Au (Fm-3m) / r2SCAN+rVV10 / compressional wave velocity vp: 3.22 km s⁻¹ / transverse sound speed cT: 1.07 km s⁻¹ / θD: 139 K; vs measured: longitudinal speed of sound = 3200 m/s (typical value), transverse speed of sound = 1.2 km/s (polycrystal, 295 K), Debye temperature = 165 K (fcc)
Cd4As2I3 (Pa-3), on the r2SCAN+rVV10 structure / G0W0@r2SCAN / calculated energy gap: 2.35 eV
hexagonal ReB2 / PBE+D3 / atomic volume: 9.0 Å3/atom; vs measured: volume = 9.08 Å³/atom (diffraction)
211 MAX phase Nb2AlC / HSE06+D3 / atomic volume: 13.8 Å3/atom
B2 RuAl (Pm-3m) / BLYP / lattice parameter along the a axis: 3.037 Å; vs measured: a = 2.992 Å (quoted from Fleischer et al.)
Cs2HgCl4 (Pnma) / rev-vdW-DF2 / C33: 13.9 GPa / C44: 1.0 GPa / C66: 2.5 GPa
zinc-blende CuCl (F-43m) / optB88-vdW / Γ-point TO mode frequency: 144 cm^-1; vs measured: zone-centre TO phonon = 158 cm⁻¹ (zincblende, 40 K)
ZnAs (Pbca) / r²SCAN / atomic volume: 19.4 Å3/atom; vs measured: volume = 19.49 Å³/atom (300 K, diffraction)